Ga4As3Bi in #25, -0.75% biaxial strain in the (001) plane
functional: LAK
DOS near EF (about ±0.2 eV): 0.005 states/eV per atom

tetragonal BaC2 in I4/mmm
functional: PET-OMAD-S (machine-learned potential)
volume: 22.3 A^3/atom

TaVC2 (tantalum vanadium carbide) in #186, at 5 GPa
functional: PBEsol
cell parameter a: 3.513 Å
c-axis length: 8.761 Å
crystal density: 9.076 g cm⁻³
⟨dNN⟩: 1.981 Å
average nearest-neighbor distance at the 4-coordinate V site: 2.007 Å

In2CTe in #160, -1% biaxial strain in the (0001) plane
functional: MACE-MPA-0 (machine-learned potential)
volume: 24.8 A^3/atom

trirutile cobalt antimonate
functional: rSCAN
computed band gap: 0.00 eV
expt.: optical gap 1.82 eV (powder, UV-visible spectroscopy)

TaZrTe4 (tantalum zirconium telluride) in #10
functional: PBE
DOS near EF (about ±0.2 eV): 0.529 states/eV per atom

anatase-type zirconia
functional: SevenNet-0 (machine-learned potential)
softest optical mode frequency at q = 0 (negative if unstable): 130.8 cm⁻¹

tetragonal yttrium phosphate
functional: PBE
computed minimum direct band gap: 6.091 eV
expt.: optical gap 8.55 eV (powder, 7 K, exciton peak in VUV luminescence excitation spectrum)

K2RuMoO6 (potassium ruthenium molybdenum oxide) in #123
functional: r2SCAN
volume: 11.8 A^3/atom

ZnY2Se4 (zinc yttrium selenide) in #121
functional: PBE
crystal density: 4.727 g cm⁻³
⟨dNN⟩: 2.576 Å
cell parameter a: 6.833 Å
c-axis length: 8.412 Å
average nearest-neighbor distance at the 4-coordinate Y site: 2.781 Å

defect chalcopyrite zinc thiogallate, -1% biaxial strain in the (001) plane
functional: PBE
conduction-band effective mass: 0.22 m0

intermetallic FeCoNi2 in #160
functional: MACE-MPA-0 (machine-learned potential)
elastic stiffness coefficient c11: 328.3 GPa
elastic stiffness coefficient c12: 147.4 GPa
elastic stiffness coefficient c13: 88.99 GPa
elastic stiffness coefficient c33: 375.6 GPa
elastic stiffness coefficient c44: 40.01 GPa

zinc oxide in #166, on the lattice of NiO
functional: PBE+U
maximum phonon frequency at Γ (simulation cell): 532.5 cm⁻¹

cubic calcium ruthenium trioxide in #221, on the lattice of SrRuO3
functional: PBEsol
⟨dNN⟩: 2.116 Å
average nearest-neighbor distance at the 12-coordinate Ca site: 2.764 Å

Y2Al3BN6 in #156
functional: r2SCAN
computed band gap: 1.43 eV

intermetallic TiRu2Al in #225, on the lattice of TiNi2Al
functional: PBEsol
DOS near EF (about ±0.2 eV): 0.796 states/eV per atom
average electron speed at the Fermi level: 3.708 10⁵ m/s
Voigt–Reuss–Hill shear modulus: 134.2 GPa
Young's modulus (Voigt–Reuss–Hill average): 356.3 GPa
elastic stiffness coefficient c11: 515.2 GPa
elastic stiffness coefficient c12: 258.4 GPa

Cd3Hg5S8 in P3m1
functional: PET-MAD-S 1.6 (machine-learned potential)
E_f: -0.45 eV atom⁻¹

LaPd2Sb2 (lanthanum palladium antimonide) in #129
functional: PBE
computed band gap: 0.00 eV
expt.: band gap 0 eV (CaBe2Ge2 type, a metal, no gap)

ordered W0.625Mo0.375 in #3
functional: EAM (force field)
volume: 15.8 A^3/atom

strontiofluorite (strontium fluoride), -2.25% biaxial strain in the (001) plane
functional: GW (G0W0@PBE)
computed minimum direct band gap: 10.42 eV

intermetallic FeCoNi in #44, +2% uniaxial strain along [100]
functional: PBEsol
uniaxial stress (tension positive): 4.155 GPa

intermetallic NiAuSn6Bi2 in #3
functional: PBEsol
E_f: -0.10 eV atom⁻¹

Sn2GeSiO8 in #35, -3.6% biaxial strain in the (010) plane
functional: PBEsol
cell parameter a: 6.177 Å
unit cell dimension b: 6.515 Å
c-axis length: 5.810 Å
crystal density: 6.621 g cm⁻³
⟨dNN⟩: 1.836 Å
minimum first-shell distance around Si: 1.737 Å

Pb2SnGeF8 in P4mm
functional: LDA
computed band gap: 3.42 eV

ordered Mg0.5Zn0.5O in #166, -1% biaxial strain in the (0001) plane
functional: PBE
E_strain: 2.371 meV atom⁻¹
average in-plane stress (tensile positive): -3.810 GPa

ScAlAs2 (scandium aluminum arsenide) in #123
functional: PBEsol
crystal density: 4.768 g cm⁻³
⟨dNN⟩: 2.661 Å
cell parameter a: 3.764 Å
c-axis length: 5.452 Å
average nearest-neighbor distance at the 6-coordinate As site: 2.683 Å

CdGa2SnO6 (cadmium gallium tin oxide) in #164
functional: HSE06
computed minimum direct band gap: 0.667 eV

ThPt2Si2 (thorium platinum silicide) in #129, -1% biaxial strain in the (001) plane
functional: r2SCAN
cell parameter a: 4.233 Å
c-axis length: 9.910 Å
crystal density: 12.69 g cm⁻³
⟨dNN⟩: 2.602 Å
minimum first-shell distance around Th: 3.210 Å
first-shell Th bond distance (max.): 3.785 Å
expt.: unstrained ThPt2Si2 (P4/nmm): a = 4.255, c = 9.784 Å (diffraction)

Ag2InN2I in I-4m2, +1% biaxial strain in the (001) plane
functional: PBEsol
lattice strain perpendicular to the (001) planes: -0.980 %

Chevrel phase Mo6CaS8, -0.8% uniaxial strain along [0001]
functional: PBEsol
average lateral strain: 0.307 %

ordered Ge0.25Si0.75C in #156, +1.5% biaxial strain in the (0001) plane, other dimensions held
functional: PBEsol
remark: without LO-TO splitting
top zone-centre optical mode: 876 cm⁻¹

ordered Ge0.25Si0.75O2 in #12, +2% biaxial strain in the (100) plane, other dimensions held
functional: PET-MAD-S 1.6 (machine-learned potential)
E_strain: 14.32 meV atom⁻¹
average in-plane stress (tensile positive): 13.44 GPa